Formula, Symmetry, Functional, Average volume per atom [Å3/atom], lab value
La4Sb2AsP, P2/m, r2SCAN+rVV10, 31.5, -
ScZrP, "Pnma, orthorhombic", r2SCAN meta-GGA, 18.3, -
SrPd5Si2, "Immm, orthorhombic", r2SCAN meta-GGA, 17.2, -
Ta2Se9, "P-1, triclinic", r2SCAN+rVV10, 25.8, -
CeNiSiH2, "P63/mmc, hexagonal", r2SCAN meta-GGA, 11.6, -
HgRu2O6, P-31m, r2SCAN meta-GGA, 12.4, -
Pu2Ir3Si, R-3m, r2SCAN meta-GGA, 17.4, -
Sr2FeSnO6, P4/mmm, r2SCAN+U, 12.5, -
PaPtCuSi2, I-4m2, r2SCAN meta-GGA, 16.3, -
K2Cr4O13 (potassium tetrachromate), "Pc, monoclinic", r2SCAN meta-GGA, 15.8, volume 16.19 Å³/atom (diffraction)
Rb2SrI2Cl2, "I4/mmm, tetragonal", r2SCAN+rVV10, 40.9, -
AuRhCl4, "C2/c, monoclinic", r2SCAN+rVV10, 26.8, -